rutile PdO₂, external pressure of 2 GPa by PBE => change in volume -1.067 %
ZrNBr, free-standing 2D crystal, under an in-plane biaxial strain of -1% by SevenNet-l3i5+D3(BJ) (machine-learned potential) => energy relative to the unstrained cell 2.364 meV/atom, mean in-plane stress, positive in tension -1.535 N/m
spinel MgV₂O₄ by PBE (remark: not the ground state) => magnetic moment 0.57 μB/atom
Li₂ZrN₂ in P3̄m1, +3% axial strain in the [112̄0] direction by LDA => calculated smallest direct gap 2.378 eV
alpha-Sb₂O₃ by CHGNet 0.3.0+D3(BJ) (machine-learned potential) (remark: without LO-TO splitting) => highest zone-center phonon 661 cm-1 [measured: Sb2O3 (Pccn): highest zone-centre phonon 683.3 cm⁻¹ (powder, Raman)]
LaLuO₃ in P3m1 by revPBE => volume 15.2 Å³/atom
TiMoN2 in P-3m1 by r2SCAN => mean Fermi velocity 3.626 10⁵ m/s
Ga2Al2N3P in Pm by LDA (remark: doubtful: it includes the strain energy of another functional's geometry) => formation energy -0.98 eV/atom
Fe₂Co₃Pt₃ in Fmmm by PBE => density of states within about 0.2 eV of the Fermi level 0.824 states/eV per atom, spin polarisation near the Fermi level -59.62 %, largest spin moment on one atom 2.926 μB
SbVSe₄ in P6̄m2, +0.5% axial strain in the [112̄0] direction by PBE+D3(BJ) => density of states within about 0.2 eV of the Fermi level 0.432 states/eV per atom, spin polarisation near the Fermi level -22.57 %, largest spin moment on one atom 0.969 μB, energy relative to the unstrained cell 0.193 meV/atom, uniaxial stress, positive in tension 0.466 GPa
MgSnO₂ in P4mm by LDA (remark: doubtful) => electron effective mass 0.60 m_e
BiSb₅Se₃Te₆, free-standing 2D crystal by PBEsol => hole mass (harmonic mean over directions) 0.387 m_e
GeBiSbS₄, free-standing 2D crystal by WC => electron affinity 5.08 eV
SnGe₃SSe₃ in Pm by GLLB-SC => electron effective mass 0.40 m_e
K₂Bi₄S₇ in C2/c by WC (remark: doubtful) => hole mass (harmonic mean over directions) 1.812 m_e
ScAlN₂ in C2/m by PBE => mean distance from the Al site to its 6 nearest neighbours 2.125 Å
GaCl2 in Pnna, +1.5% biaxial strain in the (001) plane by PBEsol => lattice constant a 7.186 Å, lattice constant b 9.604 Å, lattice constant c 9.417 Å, density 2.874 g/cm³, mean distance to the nearest neighbour 2.330 Å, shortest distance from Cl to its first shell of neighbours 2.190 Å [measured: GaCl2 (Pnna): a = 7.223, b = 9.721, c = 9.542 Å (diffraction, on the paper's own axes); unstrained GaCl2 (Pnna): density 2.74 g/cm³]
SiSnGe₂O₈ in Cmmm by SevenNet-0 (machine-learned potential) => lowest optical phonon at the zone centre (negative if imaginary) 154.1 cm⁻¹
WMoC in P3m1, -4.5% axial strain in the [11̄00] direction by WC => volume 12.1 Å³/atom
Bi₃SbS₆, free-standing 2D crystal by HSE06 (remark: doubtful) => electron affinity 5.04 eV
InGaNAs in P3m1, +3% uniaxial strain along [0001] by PET-MAD-S 1.6 (machine-learned potential) => volume 19.3 Å³/atom
HfGeO₄ in P4̄2₁m by AM05 => calculated band gap 2.50 eV
AlIn₅As₆ in Cm, -2% axial strain in the [010] direction by PBEsol => volume 26.9 Å³/atom
α-Li₂O, -1.6% biaxial strain parallel to (111) by PBE => calculated smallest direct gap 5.357 eV